Computed values

Task: estimate the PET-OMat-S (machine-learned potential) result for monoclinic ordered Mg0.5Zn0.5Hf0.5Ti0.5N2 (P2/m).
Answer: shear modulus (Hill average) 101.1 GPa, Young's modulus (Hill average) 258.5 GPa, highest zone-centre vibration of the computed cell 672.9 cm⁻¹, Poisson's ratio (Hill average) 0.279, longitudinal speed of sound in a polycrystal 6.753 km/s and transverse speed of sound in a polycrystal 3.740 km/s

Task: estimate the hybrid DFT (HSE06) result for tetragonal CoGa2Se4 (I-42m) (ε_biax = -0.75% in the (001) plane).
Answer: volume 24.0 Å³/atom

Task: estimate the hybrid DFT (HSE06) result for hexagonal Y3PdZn3Si2 (P-62m) (remark: doubtful: it includes the strain energy of another functional's geometry).
Answer: formation energy -0.80 eV/atom

Task: estimate the hybrid DFT (HSE06) result for trigonal CaNi2AgZn2 (P-3m1) (at the lattice parameters of CaAu2AgZn2).
Answer: density of states within about 0.2 eV of the Fermi level 0.384 states/eV per atom

Q: What does PBEsol+D3(BJ) give for orthorhombic ordered Mg0.5Hg0.5S0.75Te0.25 (Cmmm)?
A: The formation energy is -0.71 eV/atom.

Task: estimate the hybrid DFT (HSE06) result for tetragonal Li2BaZrO4 (I-42m).
Answer: formation energy -2.73 eV/atom

Q: What does PET-OMAD-S (machine-learned potential) give for cubic VW (Fd-3m)?
A: The formation energy is -0.08 eV/atom.

Q: What does hybrid DFT (HSE06) give for SrGa4O7 (C2/c) (+1.6% uniaxial strain along [001], other dimensions held)?
A: The calculated band gap is 4.32 eV.

Task: estimate the HSE03 result for CrPt2Ni (P4/mmm).
Answer: calculated band gap 0.00 eV

Task: estimate the B1WC result for tetragonal Zr2Rh2BiSb (P-4m2) (remark: doubtful: it includes the strain energy of another functional's geometry).
Answer: energy of mixing from ZrRhSb and ZrRhBi in the F-43m structure 2.077 meV/atom

Q: What does rev-vdW-DF2 give for tetragonal CaCuO2 (P4/mmm) (uniaxial [100] strain of -2%)?
A: The volume is 11.9 Å³/atom.

Q: What does hybrid DFT (HSE06) give for orthorhombic Pt5Al3 (Cmmm)?
A: The density of states within about 0.2 eV of the Fermi level is 0.249 states/eV per atom.

Q: What does hybrid DFT (HSE06) give for NaY2AgSe4 (P2/m) (-3% uniaxial strain along [010], other dimensions held) (remark: without LO-TO splitting)?
A: The highest zone-center phonon frequency is 228 cm-1.

Q: What does DFT (PBEsol) give for Hf2PbN (P63/mmc)?
A: The lowest optical phonon at the zone centre (negative if imaginary) is 44.27 cm⁻¹.

Task: estimate the DFT (PBEsol) result for orthorhombic Ta2CSi (Pmc2_1).
Answer: density of states within about 0.2 eV of the Fermi level 0.314 states/eV per atom, shear modulus (Hill average) 83.44 GPa, Young's modulus (Hill average) 217.6 GPa, Poisson's ratio (Hill average) 0.304, longitudinal speed of sound in a polycrystal 4.928 km/s and transverse speed of sound in a polycrystal 2.614 km/s

Task: estimate the DFT (r2SCAN) result for rhombohedral K5NCl2 (R-3m).
Answer: calculated band gap 0.00 eV

Task: estimate the DFT (LDA) result for TiMo5Pt2 (P-4m2) (remark: doubtful: it includes the strain energy of another functional's geometry).
Answer: formation energy -0.24 eV/atom

Q: What does DFT (PBEsol) give for orthorhombic indium monosulfide (Pnnm) (ε_biax = -1.2% in the (100) plane) (remark: doubtful: it relaxed to a cell whose proportions differ from the given one's by over 8%)?
A: The volume is 23.1 Å³/atom.
In experiments on unstrained InS (Pnnm), the volume is 23.29 Å³/atom (diffraction).

Q: What does PET-OMAD-S (machine-learned potential) give for trigonal ordered Cs1.5Na0.5WO4 (P-3m1)?
A: The elastic constant C44 is 8.46 GPa, the highest zone-centre vibration of the computed cell is 920.0 cm⁻¹, the Poisson's ratio (Hill average) is 0.292, the longitudinal speed of sound in a polycrystal is 2.743 km/s, the transverse speed of sound in a polycrystal is 1.487 km/s and the elastic Debye temperature is 181.2 K.

Q: What does optB86b-vdW give for cubic Sc4Sb3Se (Pm-3m)?
A: The calculated band gap is 0.00 eV.

Task: estimate the DFT (r2SCAN) result for rhombohedral Na4BaAs2 (R-3m).
Answer: mean electron effective mass 0.13 m_e

Task: estimate the DFT (PBEsol) result for half-Heusler HfRhBi.
Answer: volume 21.3 Å³/atom

Task: estimate the DFT (PBEsol) result for RuCu3 (Cmmm).
Answer: lowest optical phonon at the zone centre (negative if imaginary) 84.68 cm⁻¹, electron-phonon coupling constant λ 0.200 and electrons' mean free path at 300 K 19.39 nm

Q: What does DFT (PBEsol) give for Lu2NO (R-3m)?
A: The bulk modulus is 183 GPa.

Task: estimate the AM05 result for Mg2LaScMn4Al2 (C222).
Answer: volume 17.6 Å³/atom

Q: What does LAK give for orthorhombic molybdenum monoboride (ε_biax = +0.5% in the (010) plane)?
A: The calculated band gap is 0.00 eV.
Experimentally, unstrained MoB (β, Cmcm) has a band gap of 0 eV (metallic, no gap).

Task: estimate the hybrid DFT (HSE06) result for tetragonal Sc2RuAg2 (I4/mmm).
Answer: formation energy -0.53 eV/atom

Task: estimate the DFT (LDA) result for tetragonal KBiF4 (P4/mmm).
Answer: volume 15.5 Å³/atom

Task: estimate the DFT (PBEsol) result for rhombohedral Ba3Lu4O9 (R32).
Answer: hole mass (harmonic mean over directions) 0.955 m_e, shear modulus (Hill average) 56.04 GPa, Young's modulus (Hill average) 145.0 GPa, elastic constant C11 205.2 GPa and elastic constant C12 87.61 GPa

Q: What does PET-OMat-S (machine-learned potential) give for tetragonal NbZr4Zn3 (P4/mmm)?
A: The bulk modulus is 106 GPa.

Q: What does r²SCAN+SOC give for tetragonal V3W5 (P4/mmm)?
A: The density of states within about 0.2 eV of the Fermi level is 0.524 states/eV per atom.

Q: What does hybrid DFT (HSE06) give for cubic Mg2PtCu (Fm-3m)?
A: The calculated band gap is 0.00 eV.